{"formula": "NbWMoCo5", "sg": "Amm2", "xc": "PET-OMat-S (machine-learned potential)", "lowest optical phonon at the zone centre (negative if imaginary) [cm⁻¹]": 79.29}
{"formula": "hexagonal Al3CuNiPdZr3", "sg": "P-6", "case": "-0.75% biaxial strain parallel to (11-20)", "xc": "HSE06 hybrid DFT", "theoretical band gap [eV]": 0.00}
{"formula": "orthorhombic MgSc3S (magnesium scandium sulfide)", "sg": "Cmmm", "xc": "GGA-PBEsol", "density of states within about 0.2 eV of the Fermi level [states/eV per atom]": 0.705}
{"formula": "Y2InC", "sg": "P63/mmc", "xc": "GGA-PBEsol", "bulk modulus [GPa]": 72}
{"formula": "trigonal Mg2BaP2O8", "sg": "P-3", "case": "-1% biaxial strain parallel to (0001)", "xc": "r2SCAN meta-GGA", "volume [Å³/atom]": 15.1}
{"formula": "UPt2In", "sg": "I4/mmm", "xc": "rev-vdW-DF2", "remark": "doubtful: it includes the strain energy of another functional's geometry", "formation energy [eV/atom]": -0.55}
{"formula": "monoclinic MgCd2Cl6 (magnesium cadmium chloride)", "sg": "C2/m", "xc": "revM11", "theoretical band gap [eV]": 10.46}
{"formula": "monoclinic intermetallic CuAl6", "sg": "C2/m", "case": "under 5 GPa", "xc": "SCAN+rVV10", "volume [Å³/atom]": 14.5}
{"formula": "rhombohedral HfLiNaTeO6", "sg": "R3", "xc": "WC", "remark": "doubtful: it includes the strain energy of another functional's geometry", "formation energy [eV/atom]": -2.11}
{"formula": "orthorhombic ordered MgPbS1.5Se0.5", "sg": "Cmm2", "xc": "GGA-PBEsol", "remark": "without LO-TO splitting", "highest zone-center phonon [cm-1]": 317}
{"formula": "Cu3Au-type InNi3", "case": "NSP calculation", "xc": "r2SCAN meta-GGA", "lattice constant a [Å]": 3.698, "density [g/cm³]": 9.550, "mean distance to the nearest neighbour [Å]": 2.615, "experiment": "InNi3 (Pm-3m): a = 3.75 Å (powder)"}
{"formula": "α-NiS", "sg": "P63/mmc", "xc": "r2SCAN meta-GGA", "volume [Å³/atom]": 13.1, "experiment": "volume 13.60 Å³/atom (diffraction)"}
{"formula": "trigonal H2Ca2O3", "sg": "P-3m1", "case": "uniaxial strain ε = -1.6% along [11-20]", "xc": "rev-vdW-DF2", "theoretical band gap [eV]": 3.85}
{"formula": "monoclinic SrMgO4 (strontium magnesium oxide)", "sg": "C2", "case": "+1.5% biaxial strain parallel to (100)", "xc": "MACE-MPA-0 (machine-learned potential)", "volume [Å³/atom]": 12.9}
{"formula": "Mn2Au4Ag3", "sg": "C2/m", "xc": "r2SCAN meta-GGA", "density [g/cm³]": 13.31, "mean distance to the nearest neighbour [Å]": 2.829, "lattice constant a [Å]": 9.025, "lattice constant b [Å]": 4.035, "lattice constant c [Å]": 8.735, "β of the conventional cell [°]": 106.6}
{"formula": "orthorhombic intermetallic RuPt2AgAl4", "sg": "Pmmm", "xc": "MACE-MPA-0 (machine-learned potential)", "volume [Å³/atom]": 14.6}
{"formula": "InGaAsSb", "sg": "Pmmn", "xc": "r2SCAN meta-GGA", "remark": "doubtful", "density of states within about 0.2 eV of the Fermi level [states/eV per atom]": 0.310}
{"formula": "tetragonal intermetallic Mn2V3Pt2Ni3", "sg": "P4/mmm", "xc": "AM05", "density of states within about 0.2 eV of the Fermi level [states/eV per atom]": 1.059, "spin polarisation near the Fermi level [%]": -12.62, "largest spin moment on one atom [μB]": 3.091}
{"formula": "orthorhombic intermetallic Nb2WCo5Ni4", "sg": "Pmm2", "xc": "r2SCAN meta-GGA", "magnetic moment [μB/atom]": 0.07}
{"formula": "tetragonal ordered In0.4Ga0.2Al0.4N", "sg": "I-4m2", "xc": "PET-OMAD-S (machine-learned potential)", "shear modulus (Hill average) [GPa]": 76.32, "Young's modulus (Hill average) [GPa]": 198.3, "elastic constant C11 [GPa]": 294.8, "elastic constant C12 [GPa]": 65.91, "elastic constant C13 [GPa]": 134.9, "elastic constant C33 [GPa]": 219.6}
{"formula": "La3CuSiS7", "sg": "P63", "xc": "HSE06 hybrid DFT", "theoretical band gap [eV]": 2.68}
{"formula": "BeHg3Te4", "sg": "P-4m2", "xc": "SevenNet-0 (machine-learned potential)", "shear modulus (Hill average) [GPa]": 10.53, "Young's modulus (Hill average) [GPa]": 29.01, "elastic constant C11 [GPa]": 55.40, "elastic constant C12 [GPa]": 26.53, "elastic constant C13 [GPa]": 34.89, "elastic constant C33 [GPa]": 53.08}
{"formula": "cubic HfC12 (hafnium carbide)", "sg": "Fm-3m", "xc": "HSE06 hybrid DFT", "density of states within about 0.4 eV of the Fermi level [states/eV per atom]": 0.272}
{"formula": "monoclinic Cu2SiS3", "sg": "Cc", "xc": "DFT-LDA", "remark": "doubtful: it includes the strain energy of another functional's geometry", "formation energy [eV/atom]": -0.57}